Crystal; Space group; Case; Method; Result; experiment
tetragonal lithium copper sulfide (LiCu2S2); I-42d; -; DFT (r2SCAN); magnetic moment per atom 0.00 μB per atom; -
monoclinic NaMoO3(OH)·H2O; P21; -; r2SCAN+rVV10; volume per atom 10.2 A^3/atom; -
monoclinic NbO2(OCN); Pc; -; rev-vdW-DF2; enthalpy of formation -1.61 eV per atom; -
tetragonal HfSbTe; P4/nmm; -; DFT (r2SCAN); "density ρ 9.42 g/cm^3; ΔE vs. competing phases 210 meV/atom; cohesive energy of the solid 4.25 eV per atom; density of states at the Fermi level 0.43 per eV per atom"; -
hexagonal lanthanum oxysulfide; -; start: r²SCAN; G0W0 from r2SCAN; "minimum over k of Ec(k) − Ev(k) in r2SCAN-based G0W0 5.39 eV; minimum direct gap minus fundamental gap from G0W0 on top of r2SCAN 0.70 eV"; -
trigonal lithium germanide (Li7Ge2); P-3m1; -; DFT (r2SCAN); "density ρ 2.37 g/cm^3; ΔE vs. competing phases 10 meV/atom; cohesive energy of the solid 2.44 eV per atom; density of states at the Fermi level 0.23 per eV per atom"; Li7Ge2 (Cmmm): density 2.25 g/cm³
tetragonal lanthanum nickel copper germanide (LaNiCuGe2); I-4m2; -; DFT-PBEsol; "phonon-limited resistivity along the most conductive direction at 300 K 11.33 micro-ohm cm; ρ_max/ρ_min over crystal directions 1.85; resistivity due to phonon scattering at 77 K, calculated with Ziman's formula 2.98 micro-ohm cm; temperature coefficient of the phonon-limited resistivity at 300 K 0.35 % per K; electron momentum relaxation time at 300 K (Drude model) 11.9 fs; Drude plasma frequency ωp from PBEsol 5.02 eV"; -
trigonal lithium silver hydride (Li3AgH2); P-3m1; -; vdW-DF3-opt2; theoretical band-gap energy 0.00 eV; -
cubic sodium rhodium antimonide (Na2RhSb); F-43m; -; DFT (r2SCAN); theoretical band-gap energy 0.00 eV; -
KNa3(SO4)2; P-3; -; DFT (r2SCAN); static εr 6.1; -
hexagonal Zr-Cd-Pb compound Zr5CdPb3; P63/mcm; -; PBEsol, quasi-harmonic to first order; "direction-averaged linear CTE at 300 K from PBEsol 10.3 10⁻⁶/K; DFT-PBEsol average linear TEC in the range 300–1000 K 10.8 10⁻⁶/K; GGA-PBEsol mean Grüneisen coefficient at 300 K 1.78; (∂P/∂T)_V at 300 K from PBEsol 3.30 MPa/K"; -
Mn2Pt4P; I4/mmm; -; DFT (r2SCAN); RMS Fermi velocity vF,rms 6.10 10⁵ m/s; -
hexagonal calcium beryllium silicide (CaBeSi); P-6m2; -; r2SCAN+rVV10; magnetic moment per atom 0.00 μB per atom; -
orthorhombic ZnSe2S; Ama2; -; hybrid DFT (HSE06); theoretical band-gap energy 1.85 eV; -
VTcO6; P1; -; DFT (r2SCAN); enthalpy of formation -1.79 eV per atom; -
tetragonal calcium zinc silicide (CaZn2Si2); I4/mmm; -; DFT (r2SCAN); enthalpy of formation -0.34 eV per atom; -
ZrF4; P21/c; -; DFT (r2SCAN); static εr 10.3; -
orthorhombic molybdenum diphosphide; Cmc21; -; DFT (r2SCAN); intrinsic resistivity at 300 K 39.6 micro-ohm cm; resistivity 25.78 μΩ cm (orthorhombic Cmc21, single crystal, 300 K, four-probe resistivity)
MgAu5; P-62m; -; DFT (r2SCAN); theoretical band-gap energy 0.00 eV; -
monoclinic potassium trimolybdate; C2/c; -; r2SCAN+rVV10; "density ρ 3.72 g/cm^3; cohesive energy of the solid 5.44 eV per atom"; density 3.6 g/cm³ (single crystal, experimental density, direct density measurement)
CsRb2BiF6; Pmmm; -; hybrid DFT (HSE06); enthalpy of formation -2.62 eV per atom; -
ThAu2Ga2; I4/mmm; element: Au; PBEsol, harmonic; single-axis r.m.s. vibration amplitude of gold at 298 K calculated with the PBEsol functional 0.122 Å; -
rhombohedral gallium tin tantalum oxide (GaSn2TaO6); R3; -; a calculation of effective masses (r2SCAN on HSE06's structure, without spin-orbit coupling); "averaged hole mass from the r2SCAN meta-GGA 0.63 m₀; DOS effective mass of electrons mde 4.57 m₀; minimum directional electron effective mass 1.14 m₀; electron effective mass in the heaviest direction 1.98 m₀; energy of the next band above the CBM at the same k-point, relative to the CBM 0.33 eV; density of states effective mass of holes mdh 0.64 m₀"; -
tetragonal zirconium telluride (Zr3Te2); I4/mmm; -; DFT (r2SCAN); magnetic moment per atom 0.00 μB per atom; -